DFT results

Ba2Mg2SeS3 (Pmm2)
functional: PET-OMat-S+D3(BJ) (machine-learned potential)
volume: 25.7 Å³/atom

ordered Hg₀.₅Zn₀.₅Se (P-4m2), P = 6 GPa
functional: LDA
volume: 22.7 Å³/atom

BeIn₂SnAs₂P₂ (C2), P = 3 GPa
functional: HISS+SOC
volume: 22.6 Å³/atom

φ-AgIn2 (I4/mcm), -1.5% biaxial strain in the (110) plane
functional: HSE
volume: 22.5 Å³/atom
observed: unstrained AgIn2 (I4/mcm): volume 22.17 Å³/atom (diffraction)

fluorite-type SrCl₂, uniaxial [110] strain of -0.8%
functional: r2SCAN+D3(BJ)
volume: 28.0 Å³/atom
observed: unstrained SrCl2 (Fm-3m): volume 28.30 Å³/atom (diffraction)

Y₃AlN (Pm-3m), (111) plane strained biaxially by +0.8%
functional: HSE
volume: 21.8 Å³/atom

Nb2PdSi2 (Immm), -1.5% uniaxial strain along [100]
functional: r2SCAN-L
volume: 15.2 Å³/atom

KCaAs (P4/nmm)
functional: HSE
volume: 33.7 Å³/atom

BaSrPdGa (R3m)
functional: vdW-DF2
volume: 38.6 Å³/atom

CeOsSi₃ (I4mm)
functional: optPBE-vdW
volume: 18.0 Å³/atom

Ni5GaAs (P4/mmm)
functional: BEEF-vdW
volume: 12.5 Å³/atom

ZrCuIn2 (P4/mmm)
functional: HSE
volume: 19.5 Å³/atom